Mg3Zn8AlTe12 (P1), (1-10) surface; DFT-r2SCAN; surface energy per unit area: 0.28 J m⁻²
cubic CoReTa2 (221) surface (Fm-3m, no. 225); DFT-r2SCAN; surface energy per unit area: 3.13 J m⁻²
TiW2MnFe5Al3 (I-4m2), (112) surface, no spin; DFT-r2SCAN (remark: may be polar); surface energy per unit area: 3.67 J m⁻²
WMoO6 (Pmn21); DFT-r2SCAN; ε_∞ (r2SCAN): 5.08
MnFe5Ir2 (P4/mmm); DFT-r2SCAN; G: 66 GPa; E-modulus: 178 GPa
KPb2BiSe4 (C2/m); HSE06 with spin-orbit coupling; computed energy gap: 0.62 eV
monoclinic AlGa7Ca4O16 (Pm, no. 6); DFT-r2SCAN; hydrogenic donor ionization energy E_D: 44.75 meV; donor Bohr radius: 13.2 angstrom; static permittivity ε_s in the screened Coulomb potential of a point charge: 12.1
Cs6TaO4 (C2221), (130) surface; r2SCAN+rVV10 (remark: perhaps lowered by a distortion); surface energy per unit area: 0.12 J m⁻²
rhombohedral PbGe51 (11-20) surface (R3, no. 146); DFT-r2SCAN; surface energy per unit area: 1.11 J m⁻²
vimsite (calcium metaborate dihydrate); an estimate of Ce³⁺'s light (PBEsol ΔSCF and a learned potential's force constants); estimated Stokes shift of the Ce³⁺ emission: 0.18 eV; estimated bandwidth of each component of the Ce³⁺ emission doublet at 300 K: 183 meV
orthorhombic YNa2F5 (Cmcm, no. 63); DFT-HSE06; computed direct band gap: 8.67 eV; computed band-gap energy (incl. SOC): 8.62 eV
monoclinic Na3SbO (001) surface (C2/m, no. 12); r2SCAN+rVV10; valence band maximum below the vacuum level: 3.06 eV
Y3Sc3Ni2 (Pmc21); DFT-r2SCAN (remark: the magnetic order is undecided); maximum local magnetic moment: 0.06 μB; magnetization: 0.04 T; absolute spin polarisation at the Fermi level: 14 %
hexagonal Al2BeThYSi3 (P6_3mc, no. 186); DFT-r2SCAN; formation energy per atom: -0.49 eV per atom
tetragonal Zn2GeTe4 (I-4, no. 82); DFT-HSE06; computed direct band gap: 1.18 eV; computed band-gap energy (incl. SOC): 0.68 eV
PdTiO3 (R-3); r2SCAN+U; mean atomic volume: 11.3 Å^3/atom
Li3Mg2TaO6 (Fddd); DFT-r2SCAN; net magnetization: 0.00 Bohr magnetons per atom
triclinic Sc31AgSe32S16 (010) surface (P-1, no. 2); DFT-r2SCAN; surface energy per unit area: 0.48 J m⁻²
orthorhombic VZrB4 (Pbam, no. 55); DFT-r2SCAN; volumetric mass density: 5.53 g/cm3; energy relative to competing phases: 82 meV atom⁻¹; cohesive energy (E_coh): 6.69 eV per atom; D(E_F): 0.21 per eV per atom
tetragonal Ru2FrP2 (I4/mmm, no. 139); DFT-r2SCAN; volumetric mass density: 6.85 g/cm3; energy relative to competing phases: -85 meV atom⁻¹; D(E_F): 0.45 per eV per atom
hexagonal LiNaO (0001) surface (P6_3/mmc, no. 194); DFT-r2SCAN; surface energy per unit area: 0.53 J m⁻²
ZnNi2O3(O2) (C2/m), (20-1) surface; DFT-r2SCAN; r2SCAN energy change on adsorption of H2 without dissociation: -0.06 eV
Ca8La8Pd48C (P4/mmm), no spin; DFT-r2SCAN; volumetric mass density: 9.49 g/cm3; cohesive energy (E_coh): 4.55 eV per atom; D(E_F): 0.376 per eV per atom
hexagonal Tc3C2 (P-6m2, no. 187); DFT-r2SCAN; volumetric mass density: 9.89 g/cm3; energy relative to competing phases: 39 meV atom⁻¹; cohesive energy (E_coh): 6.84 eV per atom; D(E_F): 0.32 per eV per atom
tetragonal NiTa (P4/nmm, no. 129); DFT-r2SCAN; r.m.s. velocity on the Fermi surface: 4.95 10⁵ m/s; plasma frequency for light polarized along a: 5.27 eV; intraband plasma frequency for b-axis polarisation: 5.27 eV; ω_p (E ∥ c): 3.88 eV
CsZr3Te2 (P4/nmm); r2SCAN+rVV10; net magnetization: 0.00 Bohr magnetons per atom
triclinic WTe3O12 (100) surface (P-1, no. 2); DFT-r2SCAN; surface energy per unit area: 1.29 J m⁻²
rhombohedral MoCu3AsSe3 (R3m, no. 160); DFT-r2SCAN; G: 26 GPa; E-modulus: 66 GPa
tetragonal AlMn10Si9N20 (I-4, no. 82); DFT-r2SCAN; formation energy per atom: -1.03 eV per atom
monoclinic SnCd30Se22S10 (111) surface (Cm, no. 8); r2SCAN+rVV10 (remark: may be polar); surface energy per unit area: 0.51 J m⁻²
rhombohedral Cs3BO3 (cesium orthoborate) (R-3c, no. 167); DFT-r2SCAN; net magnetization: 0.00 Bohr magnetons per atom
ullmannite-type IrBiSe; r2SCAN+rVV10; G: 78 GPa; E-modulus: 197 GPa